DFT results

Crystal	Symmetry	Case	Theory	Remark	Result	observed
AuHO2	-	free-standing 2D crystal	r2SCAN+D3(BJ)	doubtful	electron affinity 4.79 eV	-
ordered Ge0.25Si0.75O2	C2/m, no. 12	+2% uniaxial strain along [001], other dimensions held	DFT-LDA	-	theoretical smallest direct gap 3.909 eV	-
silver cobalt tantalum oxide (Ag2Co3TaO8)	C2/m, no. 12	-	PBE+U	-	formation energy -1.48 eV per atom	-
Li-Mg-Sn compound Li2MgSn	P63/mmc, no. 194	on the lattice of Li2MgPb	PET-MAD-S 1.6 (machine-learned potential)	-	bulk modulus 27 GPa	-
rutile-type silica	-	-3.6% uniaxial strain along [110]	HSE06@PBE	-	theoretical band gap 7.78 eV	unstrained SiO2 (P42/mnm): optical gap 8.75 eV (single crystal, 290 K, optical absorption threshold)
antimony	P63/mmc, no. 194	-	r2SCAN meta-GGA	-	volume 27.1 Å³ per atom	volume 25.11 Å³/atom (diffraction)
Fe-Pt-Co compound Fe7Pt8Co	Cmmm, no. 65	-	DFT (PBEsol)	-	formation energy -0.19 eV per atom	-
NaCl-type lanthanum arsenide	-	-	DFT (PBEsol)	-	shear modulus (Hill average) 42.38 GPa; Young's modulus (Hill average) 106.2 GPa; elastic constant C11 170.0 GPa; elastic constant C12 22.33 GPa; elastic constant C44 28.72 GPa	-